Simulation summary

compound	space group	case	functional	volume [Å3/atom]	measured
Mg3ZnS2Te2	Pmm2, no. 25	-	DFT (PBEsol)	26.4	-
V2RuPt	Pmmm, no. 47	2/2 superlattice	DFT (r2SCAN)	13.8	-
chalcopyrite AIS	-	-	DFT (r2SCAN)	24.6	volume 24.16 Å³/atom (diffraction)
Sr2CaMgPb2	Pmc21, no. 26	1/1 superlattice	DFT (r2SCAN)	33.1	-
TiNi2SiGe	P4/mmm, no. 123	2/2 superlattice	DFT (r2SCAN)	13.3	-
Sc2NiRuGa2	Pmma, no. 51	2/2 superlattice	r2SCAN+rVV10	15.6	-
LaFePdSb2	P4/nmm, no. 129	-	DFT (r2SCAN)	21.2	-
La2NiPtGe4	Amm2	1 + 1 superlattice	HSEsol	19.5	-
magnesium silicon nitride	Cm, no. 8	-	PET-OMAD-S+D3(BJ) (machine-learned potential)	10.5	-
MnFe2	Fmmm, no. 69	-	DFT (PBEsol)	10.7	-
Co4Pt2Cu3Ni3	Pmm2, no. 25	1/1 superlattice	SevenNet-0 (machine-learned potential)	12.1	-
BaCdBiH	P4/nmm, no. 129	-	DFT (r2SCAN)	26.5	-